Calculated properties

Q: What does the study of adsorption in HSE06 (starting from r²SCAN's structures) give for the (10$\bar{1}$) face of Pt$_{4}$B$_{3}$ (C2/c)?
A: The adsorption energy of H by HSE06 is -0.97 eV.

Task: estimate the r²SCAN+rVV10 result for La$_{3}$YTe$_{6}$ (R3).
Answer: shear modulus 11 GPa and Young's modulus 30 GPa

Task: estimate the r2SCAN result for PuGa$_{3}$ (P6$_{3}$/mmc).
Answer: computed band gap 0.0 eV
When PuGa3 (P63/mmc) is measured, the band gap is 0 eV (a metal, no gap).

Task: estimate the r2SCAN result for La3Ni3Sb4 (I-43d).
Answer: computed band gap 0.0 eV

Q: What does r²SCAN+rVV10 give for Pb$_{2}$Hf$_{2}$Ge$_{11}$O$_{30}$ (C2/m)?
A: The formation energy is -2.0 eV per atom.

Q: What does r2SCAN give for Zr$_{12}$Au$_{4}$C$_{9}$Sb$_{6}$ (P$\bar{3}$1m)?
A: The net magnetic moment is 0.0 μB per atom.

Q: What does r2SCAN give for the (11$\bar{3}$) face of La$_{2}$NiCu$_{2}$ (C2/m) (no spin)?
A: The surface energy is 0.9 J/m².

Task: estimate the HSE06 result for Li$_{2}$TlMgSbSe$_{4}$ (R3m).
Answer: computed band gap 1.0 eV

Q: What does r²SCAN+D4 give for MoS$_{2}$ (C2/m)?
A: The density is 4.88 g/cm³, the energy above competing phases is 182 meV/atom and the states at Fermi level is 0.35 per eV per atom.
When MoS2 (hexagonal, P63/mmc) is measured, the density is 5060 kg/m³ (298 K).

Q: What does r2SCAN give for CoAl$_{3}$ (P6$_{3}$/mmc)?
A: The formation energy is -0.4 eV per atom.
When CoAl3 (phase not stated) is measured, the formation enthalpy is -36.4 kcal/mol (298 K).

Task: estimate the the study of a defect (r²SCAN, against HSE06's band edges, with one trapped carrier's self-interaction removed) result for sodium on the zinc site (NaZn) in LiZn$_{2}$InTe$_{4}$ (Pmn2$_{1}$).
Answer: defect's formation energy in mid-gap, under the growth that favours it 0.33 eV

Q: What does r²SCAN+rVV10 give for Ga$_{6}$Te$_{5}$Se (P$\bar{6}$2m)?
A: The density is 5.36 g/cm³, the energy above competing phases is 10 meV/atom and the cohesive energy is 3.23 eV/atom.

Q: What does PBEsol give for the (11$\bar{2}$0) face of Ta$_{3}$WN$_{4}$ (P$\bar{6}$m2)?
A: The work function is 4.7 eV.

Q: What does r2SCAN give for Sr$_{2}$BeMnO$_{5}$ (Imma)?
A: The volume is 11 Å³ per atom.

Q: What does r2SCAN give for Zr$_{4}$SiN$_{3}$ (P6$_{3}$/mmc)?
A: The formation energy is -1.6 eV per atom.

Q: What does LDA give for the (013) face of TaIr$_{2}$ (Pnma)?
A: The work function is 5.3 eV.